Computed values

- AlInN2 (space group I-42d), ε_[001] = -1%, uniaxial: vdW-DF-cx theoretical energy band gap 1.44 eV [experiment: Al0.5In0.5N (alloy, wurtzite, P63mc): optical gap = 2.56 eV (film, sputtered on sapphire, degenerate n-type 10^20-10^21 cm-3, Burstein-Moss shifted)]
- SrGeO3 (space group Pm-3m), at 10 GPa: HSE06 theoretical energy band gap 2.73 eV [experiment: SrGeO3 (cubic perovskite, Pm-3m) at ambient pressure: band gap = 2.7 eV]
- NS (space group P21/c), at 6 GPa: r2SCAN (remark: doubtful: a label or description may not fit the structure that was computed) theoretical energy band gap 1.68 eV
- Ru2NiPt (space group P4/mmm): vdW-DF3-opt1 theoretical energy band gap 0.00 eV